Crystal  Space group  System  Theory  Remark  Result  measured
V7W6  R-3m  (10-11) facet, 4.2 Å thick film  DFT (PBEsol)  -  work function φ 4.39 eV  -
Ba4V2Se5S3  P1  -  DFT (PBEsol)  -  formation energy per atom -1.53 eV/atom  -
Pb3SSeTe  C2/m  (100) facet, 13.0 Å thick film  hybrid DFT (HSE06)  -  EA 3.54 eV  -
Sc2SbTe  R3m  -  hybrid DFT (HSE06)  -  calculated E_g 0.00 eV  -
Zr12PS19Te4  -  atomically thin sheet  hybrid DFT (HSE06)  -  work function φ 6.28 eV  -
SrCaZnP2  Cmc21  (100) surface, 8.2 Å film  rev-vdW-DF2  doubtful: it includes the strain energy of another functional's geometry  specific surface energy 1.12 J m-2  -
InSb3S6  P2_1/m  atomically thin sheet, N = 2 layers  r²SCAN+D3(BJ)  doubtful: the cells may differ in a second way, such as a distortion that only some of them made, so their differences needn't come from the stated change  hole effective mass (harmonic mean over directions) 0.717 m₀  -
CaCuZnAl  R3m  -  PET-OMAD-S (machine-learned potential)  -  lowest q = 0 optical phonon frequency ν_opt (minus sign if imaginary) 109.0 1/cm  -
Ru2NiB2  P4/mbm  point defect V_B^{0}, 40-atom supercell  r²SCAN+SOC  -  DOS near E_F (about ±0.4 eV) 0.626 states/eV per atom  -
MnN4H8Cl2  C2/m  -  RS-DDH  -  calculated widest DOS gap near the Fermi level E_F 6.385 eV; calculated ε(lowest unoccupied) − ε(highest occupied) 6.385 eV; largest atomic spin magnetic moment 4.591 Bohr magnetons  -
ZnO  I4/m  (100) facet, 8.2 Å thick film  WC  -  ionization energy 5.65 eV  ZnO (P63mc): ionisation energy = 8 eV (approximate)
Sn2Pt3S3Se7  P3m1  point defect V_Se^{0} (site 3 of 7), 45-atom supercell, elemental reference states  r²SCAN+rVV10  -  energy of formation 1.52 eV  -
Nb6WRh  I4/mmm  (100) facet, 11.4 Å thick film  DFT (r2SCAN)  -  calculated E_g 0.00 eV  -
PbSbO2I  P2_1/m  (110) facet, 11.0 Å thick film  hybrid DFT (HSE06)  -  calculated minimum direct energy gap 3.296 eV  bulk PbSbO2I (alloy, I4/mmm): band gap = 2.48 eV (UV/Vis diffuse reflectance)
HfMn6Sn6  P6/mmm  (10-11) facet, 12.2 Å thick film  DFT (PBEsol)  -  work function φ 4.42 eV  -
In6N5As  Cm  neutral In vacancy (site 3 of 4), 36-atom cell, from the pure elements  DFT (PBEsol)  doubtful: a label or description may not fit the structure that was computed  energy of formation 1.61 eV  -